DFT results

InSb(110) slab, 9.4 Å film by revPBE (remark: doubtful: it includes the strain energy of another functional's geometry) → specific surface energy 0.28 J/m2
GeHfSiO6 in P1, No. 1 by PBEsol → average distance between Hf and its 4 nearest neighbours 1.932 Å
Hf2Au in I4/mmm, (001) surface, 17.3 Å film by PET-OMat-S (machine-learned potential) → specific surface energy 2.34 J/m2
InCuO2 in P3m1, No. 156 by revPBE → volume 15.0 A^3/atom [expt.: InCuO2 (R-3m): volume = 13.60 Å³/atom (diffraction)]
ordered Sn0.5Ge0.5O2 in P21/c, No. 14 by r2SCAN → calculated energy gap 1.12 eV
stannite SnHgCu2Se4 in I-42m, No. 121, neutral native Se interstitial (Se_i), 32-atom cell, from the pure elements by PET-MAD-S 1.6 (machine-learned potential) → energy of formation 1.69 eV
trigonal Te by r²SCAN+D3(BJ) → calculated max. energy gap near EF 0.226 eV, calculated energy separation between the highest filled and lowest empty states 0.226 eV [expt.: band gap = 0.32 eV (298 K)]
Zn2CaP2(11-20) slab in P-3m1, No. 164, 4.0 Å film by PBEsol → electron affinity (EA) 2.95 eV
2H delafossite GaCuO2, substitutional F impurity at the O site (F_O), 25% F by PBEsol → length of lattice vector a 3.002 Å, lattice constant c 12.11 Å, average distance from the dopant site to its 4 nearest neighbors 2.268 Å, volumetric strain based on volume per atom 7.938 %
CuCo in C2/m, No. 12 by PET-OMat-S (machine-learned potential) (remark: without LO-TO splitting) → ω_max(Γ) 279 cm^-1
GaInS3 in R32, No. 155 by PBEsol → hole effective mass (harmonic mean over directions) 0.623 m_e, Hill shear modulus 27.58 GPa, aggregate Young's modulus Y (VRH) 74.80 GPa, C11 138.0 GPa, C12 79.58 GPa
Zr4TiC5 in C2/m, (100) surface, 14.2 Å film by PET-MAD-S 1.6 (machine-learned potential) → specific surface energy 3.86 J/m2
SnS2(110) slab in I-42d, No. 122, 10.9 Å film by MACE-MPA-0 (machine-learned potential) → specific surface energy 0.42 J/m2
Bi3SbSe2Te4 in Cm, No. 8 by PBEsol → volume 31.4 A^3/atom
CoLiAs in P4/nmm, No. 129, neutral vacant Co site (Vac_Co), 24-atom cell by WC (remark: doubtful) → density of states N(E) averaged over approximately EF ± 0.4 eV 0.579 states/eV per atom
Co in Fm-3m, (001) surface, 5.2 Å film by LDA (remark: doubtful: it includes the strain energy of another functional's geometry) → specific surface energy 3.29 J/m2 [expt.: Co (Fm-3m): mean surface energy = 2.282 J/m² (high temperature, near melting point)]
GaNi3(111) slab in Pm-3m, No. 221, 6.1 Å film by WC → magnetic moment 0.20 μ_B/atom
TaHfS2Te2 in P2/m, No. 10, atomically thin sheet, 1 layer by r²SCAN+D3(BJ) → formation energy from the elements -1.01 eV per atom
ordered Sn1.5Ge2Si0.5C in Cm, No. 8 by PBE → formation energy from the elements 0.46 eV per atom
ordered Sc2Se1.5Te1.5, neutral vacant Se site (Vac_Se) (6-fold site) in a sheet, 20-atom cell by PBE → ionization potential 4.94 eV
ordered In0.5Ga0.5S0.5Se0.5 in R3m, No. 160, atomically thin sheet, 1 layer by PBE (remark: doubtful: it includes the strain energy of another functional's geometry) → formation energy from the elements -0.56 eV per atom
NbYO4(001) slab in P2/c, No. 13, 7.9 Å film by MACE-MPA-0 (machine-learned potential) → specific surface energy 0.82 J/m2
tetragonal SrTiO3 in I4/mcm, Ni substituting for Ti, 1 in 8 by AM05 (remark: doubtful: it includes the strain energy of another functional's geometry) → substitutional energy 8.07 eV
Ge4CoSi11 in Cm, No. 8, middle pair by PBEsol (remark: doubtful: the reference from which the result counts may be unsound) → pair interaction energy E_int (negative values indicate attraction) -0.591 eV
NbTiO4(100) slab in Cmmm, No. 65, 9.9 Å film by PBEsol → density of states N(E) averaged over approximately EF ± 0.2 eV 0.439 states/eV per atom
Y4NiPt3Sb4 in P-43m by PBE → incompressibility 96 GPa
BiPb(110) slab in P4/mmm, No. 123, 10.0 Å film by PBE → WF 3.68 eV
ordered Mg0.25Zn0.75S0.5Se0.5(11-20) slab in P3m1, No. 156, 7.8 Å film by HSE06@PBE → ionization potential 6.66 eV
δ′-LiAl3 in Pm-3m by PBE → length of lattice vector a 4.025 Å, theoretical density 2.238 g/cm3, average nearest-neighbor distance 2.846 Å, separation of the closest pair of atoms 2.846 Å [expt.: a = 4.01 Å (δ' (L12))]
V2CB in P4/mmm by CHGNet 0.3.0 (machine-learned potential) → volume 9.4 A^3/atom
ordered WS1.25Se0.75 in P3m1, No. 156, substitutional Ta impurity at the W site (Ta_W) (site 4 of 4), 1 in 12 by optB88-vdW (remark: doubtful: it includes the strain energy of another functional's geometry) → substitutional energy -0.68 eV
Bi2Te3-type In2Te3 in R-3m by r²SCAN+D4 → calculated energy gap 0.00 eV [expt.: In2Te3 (defect zincblende, F-43m): band gap = 1.12 eV]